{"formula": "Al₃InN₃Sb", "sg": "P3m1", "xc": "rVV10", "remark": "without LO-TO splitting", "maximum zone-center phonon frequency (no LO-TO splitting) [cm^-1]": 719}
{"formula": "SrLaPdIn", "sg": "F-43m", "xc": "DFT-PBEsol", "remark": "without LO-TO splitting", "maximum zone-center phonon frequency (no LO-TO splitting) [cm^-1]": 131}
{"formula": "Sn₂TiVC₄", "sg": "P3m1", "case": "constrained to the HfTiSn₂C₄ lattice", "xc": "PET-OMat-S (machine-learned potential)", "remark": "without LO-TO splitting", "maximum zone-center phonon frequency (no LO-TO splitting) [cm^-1]": 597}
{"formula": "κ-carbide AlCo₃C", "xc": "MACE-MPA-0 (machine-learned potential)", "remark": "without LO-TO splitting", "maximum zone-center phonon frequency (no LO-TO splitting) [cm^-1]": 561}
{"formula": "In₂ZnS₂Se₂", "sg": "P1", "xc": "DFT-PBEsol", "remark": "without LO-TO splitting", "maximum zone-center phonon frequency (no LO-TO splitting) [cm^-1]": 308}
{"formula": "Zr₃SiO", "sg": "Cmcm", "xc": "DFT-r2SCAN", "remark": "without LO-TO splitting", "maximum zone-center phonon frequency (no LO-TO splitting) [cm^-1]": 449}
{"formula": "ZnNaCs₂F₆", "sg": "Fm-3m", "case": "under 4 GPa pressure", "xc": "vdW-DF-C09", "remark": "without LO-TO splitting", "maximum zone-center phonon frequency (no LO-TO splitting) [cm^-1]": 443}
{"formula": "AgAuSc", "sg": "I4mm", "xc": "PET-OMat-S (machine-learned potential)", "remark": "without LO-TO splitting", "maximum zone-center phonon frequency (no LO-TO splitting) [cm^-1]": 211}
{"formula": "infinite-layer CuCaO₂", "case": "-2% [100] uniaxial strain", "xc": "DFT-r2SCAN", "remark": "without LO-TO splitting", "maximum zone-center phonon frequency (no LO-TO splitting) [cm^-1]": 669, "expt.": "CuCaO2 (infinite-layer, P4/mmm): highest zone-centre phonon 573 cm⁻¹ (film, 300 K, infrared reflectivity)"}
{"formula": "Ru₆WNbSi₄", "sg": "I4/mmm", "case": "-0.5% [001] uniaxial strain", "xc": "DFT-r2SCAN", "remark": "without LO-TO splitting", "maximum zone-center phonon frequency (no LO-TO splitting) [cm^-1]": 424}
{"formula": "AlGa₄P₅", "sg": "I-4", "xc": "GFN1-xTB (tight binding)", "remark": "without LO-TO splitting", "maximum zone-center phonon frequency (no LO-TO splitting) [cm^-1]": 379}
{"formula": "Co₂RhTi", "sg": "I4/mmm", "case": "under 4.5 GPa pressure", "xc": "DFT-PBEsol", "remark": "without LO-TO splitting", "maximum zone-center phonon frequency (no LO-TO splitting) [cm^-1]": 270}
{"formula": "TiRhSi", "sg": "P63/mmc", "xc": "PET-OMAD-S (machine-learned potential)", "remark": "without LO-TO splitting", "maximum zone-center phonon frequency (no LO-TO splitting) [cm^-1]": 351}
{"formula": "MgHfAuZn", "sg": "F-43m", "xc": "PBEsol+SOC", "remark": "without LO-TO splitting", "maximum zone-center phonon frequency (no LO-TO splitting) [cm^-1]": 253}
{"formula": "ZnNiRhCa₂", "sg": "Imm2", "case": "under 6 GPa pressure", "xc": "DFT-r2SCAN", "remark": "without LO-TO splitting", "maximum zone-center phonon frequency (no LO-TO splitting) [cm^-1]": 244}
{"formula": "Al₆NP₂As₃", "sg": "P3m1", "xc": "GFN1-xTB (tight binding)", "remark": "without LO-TO splitting", "maximum zone-center phonon frequency (no LO-TO splitting) [cm^-1]": 566}
{"formula": "Pd₂V", "sg": "Immm", "xc": "rev-vdW-DF2", "remark": "without LO-TO splitting", "maximum zone-center phonon frequency (no LO-TO splitting) [cm^-1]": 224}
{"formula": "Zn₅V", "sg": "P2/m", "case": "constrained to the ZrZn₅ lattice", "xc": "PET-OMat-S (machine-learned potential)", "remark": "without LO-TO splitting", "maximum zone-center phonon frequency (no LO-TO splitting) [cm^-1]": 191}
{"formula": "SnSiC", "sg": "P-3m1", "case": "+3% [1-100] uniaxial strain", "xc": "DFT-HSE06", "remark": "without LO-TO splitting", "maximum zone-center phonon frequency (no LO-TO splitting) [cm^-1]": 884}
{"formula": "NbTaGa₂O₈", "sg": "Cmmm", "xc": "DFT-r2SCAN", "remark": "without LO-TO splitting", "maximum zone-center phonon frequency (no LO-TO splitting) [cm^-1]": 831}
{"formula": "Al₃AgAs₂Se₂", "sg": "P-4m2", "xc": "DFT-PBEsol", "remark": "without LO-TO splitting", "maximum zone-center phonon frequency (no LO-TO splitting) [cm^-1]": 392}
{"formula": "CoMo", "sg": "P4/mmm", "case": "under biaxial strain of -1% in the (001) plane", "xc": "BEEF-vdW", "remark": "without LO-TO splitting", "maximum zone-center phonon frequency (no LO-TO splitting) [cm^-1]": 236}
{"formula": "Ba₂CN₂Br₂", "sg": "C2/m", "case": "under biaxial strain of -1% in the (001) plane", "xc": "r2SCAN+D4", "remark": "without LO-TO splitting", "maximum zone-center phonon frequency (no LO-TO splitting) [cm^-1]": 2008}
{"formula": "VRbCl₃", "sg": "P6₃/mmc", "xc": "PBE0", "remark": "not the ground state; without LO-TO splitting", "maximum zone-center phonon frequency (no LO-TO splitting) [cm^-1]": 328}
{"formula": "Zn₂MgSrGe₂", "sg": "P-3m1", "case": "under biaxial strain of -0.8% in the (0001) plane", "xc": "DFT-HSE06", "remark": "without LO-TO splitting", "maximum zone-center phonon frequency (no LO-TO splitting) [cm^-1]": 234}
{"formula": "BiAuRbCs", "sg": "Ama2", "case": "constrained to the CsKAuBi lattice", "xc": "DFT-PBEsol", "remark": "without LO-TO splitting", "maximum zone-center phonon frequency (no LO-TO splitting) [cm^-1]": 153}
{"formula": "Ruddlesden-Popper MnSr₂O₄", "case": "(100) biaxial strain, ε_∥ = +2.4%, ε_⊥ = 0", "xc": "DFT-PBEsol", "remark": "not the ground state; without LO-TO splitting", "maximum zone-center phonon frequency (no LO-TO splitting) [cm^-1]": 502}
{"formula": "Mg₂Ge₂PBi₃", "sg": "C2", "case": "under +6.75% shear between [001] and [010]", "xc": "DFT-r2SCAN", "remark": "without LO-TO splitting", "maximum zone-center phonon frequency (no LO-TO splitting) [cm^-1]": 348}
{"formula": "ZnHgSe₂", "sg": "Pmc2₁", "xc": "PET-OMat-S (machine-learned potential)", "remark": "without LO-TO splitting", "maximum zone-center phonon frequency (no LO-TO splitting) [cm^-1]": 201}
{"formula": "L10 CoPt", "sg": "P4/mmm", "case": "-2.4% uniaxial strain along [110]", "xc": "MEAM (force field)", "remark": "without LO-TO splitting", "maximum zone-center phonon frequency (no LO-TO splitting) [cm^-1]": 222}
{"formula": "Sr2IBr3", "sg": "P-4m2", "xc": "DFT-PBEsol", "remark": "without LO-TO splitting", "maximum zone-center phonon frequency (no LO-TO splitting) [cm^-1]": 132}
{"formula": "In₅PAs₂Sb₂", "sg": "C2/m", "xc": "PET-OMat-S (machine-learned potential)", "remark": "without LO-TO splitting", "maximum zone-center phonon frequency (no LO-TO splitting) [cm^-1]": 193}